Simulation summary

Crystal	Space group	Theory	E<sub>f</sub> [eV atom⁻¹]	expt.
hexagonal Nd<sub>3</sub>CoGaS<sub>7</sub>	P6<sub>3</sub>, no. 173	DFT-r2SCAN	-1.75	-
trigonal Ag<sub>2</sub>GaAlO<sub>4</sub>	P-3m1, no. 164	DFT-r2SCAN	-1.79	-
monoclinic Ti<sub>6</sub>C<sub>3</sub>N<sub>2</sub>	C2/m, no. 12	DFT-r2SCAN	-1.38	-
trigonal Sr<sub>3</sub>TeS<sub>2</sub>	P-3m1, no. 164	r²SCAN+rVV10	-2.30	-
tetragonal europium fluorochloride (EuClF)	P4/nmm, no. 129	DFT-r2SCAN	-3.50	-
SrAg2SiS4	I222	DFT-r2SCAN	-1.02	-
monoclinic LaC<sub>2</sub>IO<sub>6</sub>	C2/c, no. 15	DFT-r2SCAN	-1.89	-
orthorhombic antimony trioxide (Sb<sub>2</sub>O<sub>3</sub>)	Pccn, no. 56	DFT-r2SCAN	-1.40	formation enthalpy = -709 kJ/mol (α, orthorhombic)
NiAl2O4	P4122	r²SCAN+U	-2.79	NiAl2O4 (Fd-3m): formation enthalpy = -1921 kJ/mol (298 K, Kubaschewski's thermochemical tables)
rhombohedral Bi<sub>2</sub>TeI	R-3m, no. 166	r²SCAN+rVV10	-0.29	-
triclinic Sc<sub>11</sub>Nb<sub>3</sub>O<sub>24</sub>	P1, no. 1	DFT-r2SCAN	-3.61	-
defect chalcopyrite HgGa2S4	I-4	DFT-r2SCAN	-0.68	-
trigonal MgBe<sub>2</sub>As<sub>2</sub>	P-3m1, no. 164	DFT-r2SCAN	-0.44	-
double perovskite Ba<sub>2</sub>SmSbO<sub>6</sub>	-	DFT-r2SCAN	-2.90	-
hexagonal Sc<sub>6</sub>OsTe<sub>2</sub>	P-62m, no. 189	DFT-r2SCAN	-0.78	-
orthorhombic Sc<sub>3</sub>As<sub>2</sub>Se	Immm, no. 71	DFT-r2SCAN	-1.73	-
Ge2S3	Pnma	r²SCAN+rVV10	-0.28	-
monoclinic Sr<sub>2</sub>CdTeO<sub>6</sub>	P2<sub>1</sub>/c, no. 14	DFT-r2SCAN	-2.17	-
rhombohedral NH<sub>4</sub>MnAs<sub>3</sub>S<sub>6</sub>	R3, no. 146	DFT-r2SCAN	-0.38	-
monoclinic ZnInGeAs<sub>3</sub>	Cm, no. 8	r²SCAN+rVV10	-0.24	-
monoclinic LaBi<sub>5</sub>O<sub>9</sub>	Cm, no. 8	DFT-r2SCAN	-1.64	-
monoclinic Cu<sub>3</sub>AsSe<sub>2</sub>S<sub>2</sub>	C2, no. 5	DFT-r2SCAN	-0.23	-
cubic InMo<sub>4</sub>S<sub>8</sub>	F-43m, no. 216	DFT-r2SCAN	-0.89	-
triclinic Bi<sub>3</sub>NbO<sub>7</sub>	P-1, no. 2	DFT-r2SCAN	-1.85	-